Simulation summary

Q: What does r²SCAN give for CdSO4 [I-42m]?
A: The cell volume per atom is 11.9 Å³/atom.
In experiments on CdSO4 (Pmn21), the volume is 12.12 Å³/atom (diffraction).

Task: estimate the r²SCAN+rVV10 result for ZrMoI7 [Cm].
Answer: crystallographic density D_x 5.04 g/cm³ and energy of cohesion 3.18 eV per atom

Q: What does r²SCAN+U give for MgMn2F6 [No. 136]?
A: The ΔE_f is -3.25 eV per atom.

Task: estimate the PBE+U result for calcite-type FeBO3 [R-3c].
Answer: cell volume per atom 9.3 Å³/atom
When FeBO3 (R-3c) is measured, the volume is 8.95 Å³/atom (diffraction).